{"formula": "AgCu3Al3", "sg": "R3m", "xc": "mBEEF", "density of states N(E) averaged over approximately E_F ± 0.2 eV [states/eV per atom]": 0.288}
{"formula": "ordered Mg0.5Zn0.5FePd6", "sg": "I4/mmm", "xc": "r2SCAN meta-GGA", "remark": "doubtful: it includes the strain energy of another functional's geometry", "heat of formation [eV per atom]": -0.27}
{"formula": "Cs2Ag2ZrS3Se", "sg": "P1", "case": "neutral O_{i}, simulation box of 36 atoms", "xc": "HSE06 hybrid DFT", "computed max. energy gap near E_F [eV]": 3.032, "computed occupied-unoccupied gap [eV]": 3.032}
{"formula": "Mg2Au9Zn", "sg": "P4/mmm", "case": "Ga_{Au} (site 1 of 4), substituted fraction x = 1/18", "xc": "HSE06 hybrid DFT", "remark": "doubtful", "ΔE_sub [eV]": 0.04}
{"formula": "V3Ni", "sg": "Pm-3n", "case": "Bi substituting for V, 1 in 24", "xc": "DFT-LDA", "remark": "doubtful: it includes the strain energy of another functional's geometry", "ΔE_sub [eV]": 1.93}
{"formula": "Y3Pt2Si3", "sg": "Cmcm", "case": "Al_{Si} (9-fold site), substituted fraction x = 1/18", "xc": "DFT (PBEsol)", "ΔE_sub [eV]": 1.03}
{"formula": "FeCo2Ni", "sg": "R3m", "xc": "PET-OMat-S (machine-learned potential)", "cell volume per atom [Å³/atom]": 11.0}
{"formula": "ScRh2PtB", "sg": "P2/m", "case": "Ag substituting for Pt, 1 in 6", "xc": "DFT-LDA", "remark": "doubtful: it includes the strain energy of another functional's geometry", "ΔE_sub [eV]": 1.97}
{"formula": "CoSn4", "sg": "I41/acd", "case": "(110)-oriented surface, t_film = 4.3 Å", "xc": "r2SCAN meta-GGA", "density of states N(E) averaged over approximately E_F ± 0.2 eV [states/eV per atom]": 0.591}
{"formula": "Mg2CdZnSe4", "sg": "Cm", "xc": "r2SCAN meta-GGA", "hole effective mass m_h* harmonically averaged over directions [m0]": 0.456}
{"formula": "MgRh2", "sg": "P63/mmc", "xc": "r2SCAN meta-GGA", "cell volume per atom [Å³/atom]": 15.7}
{"formula": "MgMnSn4", "sg": "Fmmm", "xc": "DFT (PBEsol)", "density of states N(E) averaged over approximately E_F ± 0.4 eV [states/eV per atom]": 0.556, "largest local spin magnetic moment μ_spin [Bohr magnetons]": 2.040}
{"formula": "ordered Cd0.125Zn0.875S", "sg": "Pm", "case": "In_{Zn} (site 4 of 7), substituted fraction x = 1/14", "xc": "vdW-DF3-opt1", "remark": "doubtful: it includes the strain energy of another functional's geometry", "ΔE_sub [eV]": 1.76}
{"formula": "Ti6CSb2", "sg": "Fm-3m", "case": "(111) surface, 19.1 Å film", "xc": "r2SCAN meta-GGA", "density of states N(E) averaged over approximately E_F ± 0.2 eV [states/eV per atom]": 0.957}
{"formula": "Y2Cr2CSi2", "sg": "C2/m", "case": "Ge_{Si}, substituted fraction x = 1/8", "xc": "HSE06 hybrid DFT", "density of states N(E) averaged over approximately E_F ± 0.4 eV [states/eV per atom]": 0.277}
{"formula": "lithium hexahydridoplatinate(IV)", "sg": "Fm-3m", "case": "Bi_{Pt}, substituted fraction x = 1/8", "xc": "DFT (PBEsol)", "ΔE_sub [eV]": 7.12}
{"formula": "ZrTiAs", "sg": "I4/mmm", "case": "(100)-oriented surface, t_film = 7.5 Å", "xc": "DFT-LDA", "electron work function [eV]": 3.96}
{"formula": "Zr2TaGe2", "sg": "P4/mbm", "xc": "PET-OMat-S (machine-learned potential)", "second-order elastic constant C44 [GPa]": 93.81, "maximum zone-centre vibrational frequency of the computational cell [cm⁻¹]": 277.6, "isotropic Poisson ratio (VRH)": 0.270, "longitudinal wave velocity of the polycrystalline aggregate [km s⁻¹]": 5.205, "polycrystalline transverse sound velocity [km s⁻¹]": 2.923, "elastic Debye temperature θ_D [K]": 365.8}
{"formula": "Ca2Ru2O7", "sg": "Imma", "case": "Fe substituting for Ru (site 1 of 2), 1 in 8", "xc": "BEEF-vdW", "remark": "doubtful: it includes the strain energy of another functional's geometry", "ΔE_sub [eV]": 0.34}
{"formula": "Hf2Zr6SiCN4", "sg": "C2", "xc": "r2SCAN meta-GGA", "mean interatomic distance between carbon and its 6 nearest neighbouring atoms [Å]": 2.291, "mean interatomic distance between silicon and its 6 nearest neighbouring atoms [Å]": 2.513}
{"formula": "wolframite-type ScNbO4", "sg": "P2/c", "case": "Au substituting for Nb, 1 in 4", "xc": "DD-r²SCANH+SOC", "computed max. energy gap near E_F [eV]": 3.853, "computed occupied-unoccupied gap [eV]": 3.853, "experiment": "undoped ScNbO4 (monoclinic wolframite-type, P2/c): band gap 4.8 eV (powder, UV-vis diffuse reflectance)"}
{"formula": "Ga6NP2As3", "sg": "Pm", "case": "Al_{Ga} (site 6 of 6), substituted fraction x = 1/12", "xc": "DFT-LDA", "ΔE_sub [eV]": -0.35}
{"formula": "ordered RbCl0.8I0.2", "sg": "I4/mmm", "case": "(100)-oriented surface, t_film = 9.6 Å", "xc": "SG4", "remark": "doubtful: it includes the strain energy of another functional's geometry", "surface formation energy [J/m^2]": 0.15}
{"formula": "MnAg3S4", "sg": "I-42m", "case": "(100)-oriented surface, t_film = 14.0 Å", "xc": "PBEsol+DMFT", "max. long-lived d moment (PM state) [Bohr magnetons]": 2.842, "maximum equal-time d-shell moment [Bohr magnetons]": 3.193}